DFT results

MoAsTe₂ [P-3m1] by r2SCAN+rVV10 => volume per atom 25.6 Å³/atom
BiAuTe [C2/c] by r2SCAN+rVV10 => volume per atom 28.5 Å³/atom
Y3AgCuAuTe6 [P3m1] by HSE06 => volume per atom 31.1 Å³/atom
bismuth scandium sulfide (BiScS₃) [Pnma] by r2SCAN => volume per atom 22.5 Å³/atom
CsSn3BiSb2 [Pnma] by HSE06 => volume per atom 39.4 Å³/atom
layered LiRhO2 [R-3m] by r2SCAN => volume per atom 9.4 Å³/atom
Ga₅AsTe₄ [R3m] by HSE06+D3 => volume per atom 27.3 Å³/atom
lithium aluminum oxide (Li₉Al₁₀O₁₉) [R3] by r2SCAN => volume per atom 8.3 Å³/atom
CaDy14SnS24 [R3] by r2SCAN => volume per atom 25.0 Å³/atom
Li₂CoMnV₂(BO₃)₄ [P2] by r2SCAN => volume per atom 9.1 Å³/atom
yttrium magnesium hafnium nitride (YMgHf₂N₄) [Imma] by r2SCAN => volume per atom 12.1 Å³/atom
neodymium lutetium titanium oxide (NdLuTi₂O₇) [Ima2] by r2SCAN+U => volume per atom 12.1 Å³/atom
TlCuCd2Sb2S6 [I-42m] by r2SCAN => volume per atom 25.3 Å³/atom
magnesium sulfide (MgS₅) [P4₂] by HSE06 => volume per atom 44.2 Å³/atom
palladium telluride (Pd₃Te₄) [R-3m] by r2SCAN+rVV10 => volume per atom 23.3 Å³/atom
molybdenum pentoxide [Cmm2] by r2SCAN+U => volume per atom 13.7 Å³/atom
SbAsSe3 [P3m1] by r2SCAN+rVV10 => volume per atom 25.4 Å³/atom
TaSbO4 [Cc] by HSE06 => volume per atom 13.7 Å³/atom; vs experiment: TaSbO4 (Pnna): volume 13.37 Å³/atom (diffraction)
Sr-Pb compound Sr₂Pb [P6₃/mmc] by r2SCAN => volume per atom 37.2 Å³/atom; vs experiment: Sr2Pb (Pnma): volume 38.47 Å³/atom (diffraction)
Ge₄Se₃S [R3m] by r2SCAN => volume per atom 23.2 Å³/atom
Na2Cd3SnO6 [Fddd] by HSE06 => volume per atom 12.6 Å³/atom
orthorhombic magnesium silicon nitride [Pna2₁] by r2SCAN => volume per atom 10.6 Å³/atom
Be₄GeSiSe₄ [R3m] by r2SCAN => volume per atom 18.2 Å³/atom
orpiment (As2S3) [P21/c] by r2SCAN+rVV10 => volume per atom 23.8 Å³/atom; vs experiment: volume 23.14 Å³/atom (diffraction)
V₇MnFe₁₆Ga₄Al₄ [I4/mmm] by r2SCAN => volume per atom 11.3 Å³/atom
K₁₁In(PO₄)₄ [P1] by r2SCAN+rVV10 => volume per atom 16.5 Å³/atom
Sr₂H₂O [P-3m1] by HSE06 => volume per atom 16.4 Å³/atom
TlV3O9 [Cc] by r2SCAN+rVV10 => volume per atom 16.8 Å³/atom
LaBiO2Te [Cmcm] by r2SCAN => volume per atom 21.4 Å³/atom
Pr₄W₈Si₈C₃ [P4/mmm] by r2SCAN => volume per atom 16.9 Å³/atom
WB₂S₄ [P3m1] by r2SCAN+rVV10 => volume per atom 15.6 Å³/atom
CsTa3Te3 [P63/m] by rev-vdW-DF2 => volume per atom 30.4 Å³/atom